BaCu2As2 (space group C2/m)
functional: PET-OMat-S (machine-learned potential)
average volume per atom: 21.0 Å³/atom

Cu<sub>2</sub>InGaO<sub>4</sub> (space group P-3m1)
functional: PBE+U+D3(BJ)
average volume per atom: 12.6 Å³/atom

rock-salt tantalum carbide (space group Fm-3m), +1.5% uniaxial strain parallel to [001]
functional: revPBE
average volume per atom: 11.5 Å³/atom
measured: unstrained TaC (Fm-3m): volume = 11.04 Å³/atom (diffraction)

IrAuZn2Ge2 (space group R3m)
functional: DFT-PBEsol
average volume per atom: 17.6 Å³/atom